cubic ZrO2 by DFT-PBEsol → atomic volume 10.8 Å³ per atom [experimental value: volume 10.99 Å³/atom (diffraction)]